tetragonal Ge2 Mg1 Y2 in P4/mbm, no. 127 was studied in r2SCAN, where its computed E_gap equals 0.00 eV.
trigonal K2TiF6 (potassium hexafluorotitanate) in P-3m1, no. 164 was studied in r2SCAN, where its r2SCAN electronic dielectric constant equals 2.28.
CaZn in Cmcm was studied in r2SCAN, where its ρel-ph (T = 300 K, lowest-resistivity direction) equals 11.39 uOhm cm, its ratio of the largest to the smallest principal resistivity equals 3.08, its Ziman resistivity ρe-ph at T = 77 K (r²SCAN) equals 3.45 uOhm cm, its temperature coefficient of the phonon-limited resistivity at room temperature in r2SCAN equals 0.348 % per K, its τ_Drude (300 K, r2SCAN) equals 10.4 fs and its plasma energy ħω_p (r2SCAN) equals 5.15 eV.
rhombohedral C1 V2 Zn1 in R-3m, no. 166 was studied in r2SCAN, where its lowest principal value of ρe-ph at room temperature from the r2SCAN functional equals 32.37 uOhm cm, its ρ_max/ρ_min over crystal directions in r2SCAN equals 1.36, its Ziman resistivity ρe-ph at T = 77 K (r²SCAN) equals 3.61 uOhm cm, its relative temperature coefficient of the electron-phonon resistivity, d(ln ρ)/dT, at room temperature equals 0.42 % per K, its τ_Drude (300 K, r2SCAN) equals 14.6 fs and its plasma energy ħω_p (r2SCAN) equals 2.92 eV.
Within r2SCAN+rVV10, Y8C3I10 in C2/m is found to have a magnetic moment per atom of 0.00 μB/atom.
Ga2(HPO3)3·4H2O in P21 was studied in r2SCAN, where its calculated density equals 2.57 g/cm^3, its formation energy ΔEcp relative to the most competing phases equals 3 meV/atom and its atomization energy per atom equals 4.22 eV atom⁻¹.
Within HSE06, orthorhombic C1 N4 Th2 in Immm, no. 71 is found to have a computed E_gap of 3.15 eV.
Within r2SCAN+rVV10, hexagonal Na1 Se2 Ta1 in P6_3/mmc, no. 194 is found to have a magnetic moment per atom of 0.00 μB/atom.
monoclinic Cl1 I1 Xe1 in P2_1/c, no. 14 was studied in r2SCAN+rVV10, where its electric field gradient Vzz at the I site equals 186.01 10²¹ V/m², its EFG asymmetry parameter η at I equals 0.07 and its highest ¹²⁷I NQR frequency equals 927.3 MHz.
orthorhombic Br3 Li1 Sr1 in Cmcm, no. 63 was studied in r2SCAN+rVV10, where its enthalpy of formation equals -2.15 eV atom⁻¹.
monoclinic Hf5 Ni3 Sb5 Tc2 in C2, no. 5 was studied in r2SCAN, where its rms group velocity of electrons at the Fermi energy equals 1.39 10⁵ m/s.
cubic Ir1 La1 Si1 in P2_13, no. 198 was studied in r2SCAN, where its atomic volume equals 22.0 Å^3/atom. In experiments on it, the volume is 21.47 Å³/atom (diffraction).
tetragonal Al1 Ga1 Li1 in I4mm, no. 107 was studied in r2SCAN, where its enthalpy of formation equals -0.14 eV atom⁻¹.
Within anisotropic Eliashberg theory in PBEsol, orthorhombic N4 Re1 Sr3 in Fmm2, no. 42 is found to have a superconducting transition temperature from anisotropic Eliashberg theory of 3.7 K.
Within PBEsol, CdSnSe2 in R-3m is found to have an atomic volume of 24.4 Å^3/atom.
Within r2SCAN+rVV10, orthorhombic Ba2 Cd1 Te3 in Pnma, no. 62 is found to have a magnetic moment per atom of 0.00 μB/atom.
monoclinic F8 Hf1 Zr1 in C2, no. 5 was studied in rev-vdW-DF2, where its calculated density equals 6.09 g/cm^3 and its formation energy ΔEcp relative to the most competing phases equals 38 meV/atom.
Within G0W0 from r2SCAN (with r2SCAN's spin-orbit coupling added), monoclinic Ba1 O5 Te2 in P2/c, no. 13 is found to have a computed direct bandgap Eg,dir (G0W0 with SOC) of 4.86 eV and a computed energy of the minimum direct gap above Eg in G₀W₀ with SO coupling of 0.07 eV.
Li2Sr2SbP in P-6m2 was studied in HSE06, where its computed E_gap equals 1.59 eV.
Within PBEsol against the same mixture, triclinic Cu1 Mo3 Te4 in P-1, no. 2 (compare: mixture) is found to have an energy above the competing phase assemblage at the GGA-PBEsol level of 62 meV/atom.
Within r2SCAN+rVV10, monoclinic Bi1 Cs1 P2 Se6 in P2_1, no. 4 is found to have an enthalpy of formation of -0.51 eV atom⁻¹.
LiLaGe2N4 in I-4 (temperature: 300, grain: 20) was studied in Boltzmann equation in PET-MAD, on a structure that the potential relaxed and DFT didn't, where its wave-like tunneling fraction of κL at room temperature from the Boltzmann transport equation with a machine learning potential equals 5 %, its four-phonon scattering rate normalized to the total rate for heat-carrying phonons at room temperature (BTE with MLP force constants) equals 6 %, its phonon mean free path at 50% cumulative lattice thermal conductivity at room temperature (BTE, machine-learning potential) equals 26.1 nm and its average lattice thermal conductivity at room temperature for a grain size of 20 nm (BTE, machine-learning potential) equals 2.17 W/mK.
Within r2SCAN, monoclinic O4 Sr3 in Cm, no. 8 is found to have an atomic volume of 16.1 Å^3/atom.
monoclinic As1 Ga2 H3 P2 Se1 Zn1 in Pm, no. 6 was studied in HSE06, where its enthalpy of formation equals -0.36 eV atom⁻¹.